First-principles data

With DFT (PBEsol), we obtain for Ni6Al5In4 (space group R3) (remark: doubtful: it includes the strain energy of another functional's geometry) a heat of formation of -0.39 eV per atom.
With SevenNet-l3i5 (machine-learned potential), we obtain for TiTaAl4 (space group Amm2) a heat of formation of -0.39 eV per atom.
Calculations on Cu₅Pt₃Co₄ (space group Pmm2, no. 25) with DFT (r2SCAN) (remark: doubtful: it includes the strain energy of another functional's geometry) yield a heat of formation of 0.03 eV per atom.
With DFT (PBEsol), we obtain for beta-HgS (space group F-43m) a heat of formation of -0.18 eV per atom. In the lab, it shows a formation enthalpy of -46.7 kJ/mol (298.15 K, critically selected value).
Calculations on a sheet of Sn2Si2S2Te3Se3 with PET-OMat-S (machine-learned potential) yield a heat of formation of -0.20 eV per atom.
With PET-MAD-S 1.6 (machine-learned potential), we obtain for Ge₂Sc₂Te₅ (space group Cm, no. 8) a heat of formation of -0.78 eV per atom.
With DFT (PBE), we obtain for Al₆MoTi (space group C2/m, no. 12) a heat of formation of -0.37 eV per atom.
With SevenNet-0 (machine-learned potential), we obtain for Cs6OBr3Cl (space group R-3c) a heat of formation of -1.70 eV per atom.